Simulation summary

Within r2SCAN+rVV10, SnGeSi2O8 (Cmmm) is found to have a formation energy of -2.34 eV atom⁻¹.
Within rev-vdW-DF2, ZnIn₂ (Cmmm) (remark: doubtful: it includes the strain energy of another functional's geometry) is found to have a formation energy of 0.11 eV atom⁻¹.
Within RPA@r2SCAN, BaGaPO (P3m1) is found to have a formation energy of -1.71 eV atom⁻¹.
Within DFT (r2SCAN), AlRh6Si4 (P-6m2) is found to have a formation energy of -0.76 eV atom⁻¹.
monoclinic Nb₆C₅ was studied in vdW-DF3-opt2, where its formation energy equals -0.71 eV atom⁻¹.
ordered NaCd₀.₅Zn₁.₅Al₀.₅Ga₀.₅S₄ (P1) was studied in AM05 (remark: doubtful: it includes the strain energy of another functional's geometry), where its formation energy equals -0.84 eV atom⁻¹.
Within DFT (r2SCAN), Ba₂LaSbO₆ (R-3) is found to have a formation energy of -2.93 eV atom⁻¹.
MgHg2Se2Te (Imm2) was studied in r2SCAN+rVV10, where its formation energy equals -0.53 eV atom⁻¹.
Within DFT-LDA, SrNiAgZn (R3m) is found to have a formation energy of -0.17 eV atom⁻¹.
Within SevenNet-l3i5+D3(BJ) (machine-learned potential), CdSbO₂F (P2₁/m) is found to have a formation energy of -1.60 eV atom⁻¹.
YCuSe₂ (R-3m) was studied in hybrid DFT (HSE06), where its formation energy equals -1.39 eV atom⁻¹.
Within hybrid DFT (HSE06), MnPt (Pmma) (remark: not the ground state; doubtful) is found to have a formation energy of -0.78 eV atom⁻¹.
ScZn₃GaO₆ (R3m) was studied in DFT (r2SCAN), where its formation energy equals -2.24 eV atom⁻¹.
Within hybrid DFT (HSE06), TiMoZn₄ (P4/mmm) is found to have a formation energy of -0.03 eV atom⁻¹.
InCuSe2 (R-3m) was studied in SCAN (remark: doubtful: it includes the strain energy of another functional's geometry), where its formation energy equals -0.33 eV atom⁻¹. In the lab, InCuSe2 (I-42d) shows a formation enthalpy of -200 kJ/mol.
Hf₂AlC MAX phase was studied in r2SCAN+SOC, where its formation energy equals -0.80 eV atom⁻¹.
Within r2SCAN+D3(BJ)-ATM, CsRb₂Bi₃Te₂SSe₃ (Cm) (remark: doubtful: it includes the strain energy of another functional's geometry) is found to have a formation energy of -0.85 eV atom⁻¹.
In₄Te₃ (tetraindium tritelluride) (R-3m) was studied in DFT (r2SCAN), where its formation energy equals -0.35 eV atom⁻¹. When In4Te3 (Pnnm) is measured, the formation enthalpy is -235.5 kJ/mol, or -0.3487 eV/atom (powder, 298.15 K, bomb calorimetry of the reaction with Te to InTe).
Within PET-OMAD-S (machine-learned potential), Ta₂WN₃ (Cm) is found to have a formation energy of -1.04 eV atom⁻¹.
Within r2SCAN+D3(BJ), ordered InI₀.₅Cl₀.₅Br₂ (P1) is found to have a formation energy of -1.20 eV atom⁻¹.
ordered Ag₂AuTa₀.₅Nb₀.₅Se₄ (P-4m2) was studied in DFT (PBEsol), where its formation energy equals -0.35 eV atom⁻¹.
Within DFT (PBEsol), Mn₄HgSTe₄ (R3m) (remark: not the ground state) is found to have a formation energy of 0.03 eV atom⁻¹.
Within hybrid DFT (HSE06), SrCaAgBi (F-43m) (remark: doubtful: it includes the strain energy of another functional's geometry) is found to have a formation energy of -0.66 eV atom⁻¹.
Within r2SCAN+SOC, CaPd₂Sn (P4/mmm) is found to have a formation energy of -0.65 eV atom⁻¹.